When V6MoFe (P4/mmm) is calculated with RPA@r²SCAN, the ΔEf is -0.08 eV per atom. When HfZr6In (Cmmm) (Cmmm order) is calculated with r²SCAN+SOC (remark: doubtful: it includes the strain energy of another functional's geometry), the ΔEf is -0.11 eV per atom. When SnAu2SbBi2 (Cm, monoclinic) is calculated with DFT-PBEsol, the ΔEf is -0.05 eV per atom. We ran SevenNet-0 (machine-learned potential) on LaCuAl (P-6m2, hexagonal) and found that its ΔEf is -0.36 eV per atom. We ran rev-vdW-DF2 on PdNSe2F6 (Cmmm, orthorhombic) and found that its ΔEf is -0.86 eV per atom. We ran DFT-r2SCAN on CdCeCu2 (P63/mmc) (remark: doubtful) and found that its ΔEf is -0.14 eV per atom. In experiments on Mg2Cu (Fddd), the formation enthalpy is -26.4 kJ/mol (powder, solution calorimetry in liquid tin). When Mg2Cu (Fm-3m, cubic) is calculated with DFT-r2SCAN, the ΔEf is 0.11 eV per atom. When Ba2MnSeO6 (P4/mmm) is calculated with DFT-PBEsol (remark: not the ground state), the ΔEf is -1.96 eV per atom. We ran DFT-HSE06 on Mg2Cd5O7 (Imm2, orthorhombic) (remark: doubtful: it includes the strain energy of another functional's geometry) and found that its ΔEf is -1.50 eV per atom. We ran DFT (LDA) on CuGa4AlTe8 (P-42m, tetragonal) (remark: doubtful: it includes the strain energy of another functional's geometry) and found that its ΔEf is -0.24 eV per atom. When CdHg3Zn4Se8 (P3m1) is calculated with BEEF-vdW (remark: doubtful: it includes the strain energy of another functional's geometry), the ΔEf is -0.42 eV per atom. We ran TM on Os5Ir (Amm2, orthorhombic) (remark: doubtful: it includes the strain energy of another functional's geometry) and found that its ΔEf is -0.01 eV per atom. When VWIr10 (Imm2, orthorhombic) is calculated with DFT-r2SCAN, the ΔEf is -0.25 eV per atom. We ran DFT-PBEsol on Ti6CrSb2 (Amm2, orthorhombic) and found that its ΔEf is -0.34 eV per atom. We ran PET-OMat-S (machine-learned potential) on MoRuCoAl (Pmmm, orthorhombic) and found that its ΔEf is -0.18 eV per atom. When LaSc6InN8 (C2/m, monoclinic) is calculated with rSCAN, the ΔEf is -1.72 eV per atom. When ScBi3Sb2Te9 (P3m1, trigonal) is calculated with TM (remark: doubtful: it includes the strain energy of another functional's geometry), the ΔEf is -0.37 eV per atom. When CaPdGa (P21/c, monoclinic) is calculated with DFT-r2SCAN, the ΔEf is -0.78 eV per atom. We ran DFT (LDA) on LaGeBi2 (P4/mmm, tetragonal) and found that its ΔEf is -0.51 eV per atom. When Co3Ni (Pmmn) is calculated with SevenNet-l3i5 (machine-learned potential), the ΔEf is -0.01 eV per atom. When In6P4SbAs (C222) is calculated with PET-OMAD-S (machine-learned potential), the ΔEf is -0.16 eV per atom. When SrCaCo2In8 (Pmm2) is calculated with DFT-PBEsol, the ΔEf is -0.26 eV per atom. When MgHgSn2O6 (R3, rhombohedral) is calculated with vdW-DF-C09 (remark: doubtful: it includes the strain energy of another functional's geometry), the ΔEf is -1.75 eV per atom. We ran DFT-r2SCAN on Zn5SeTe4 (I-4m2, tetragonal) and found that its ΔEf is -0.61 eV per atom.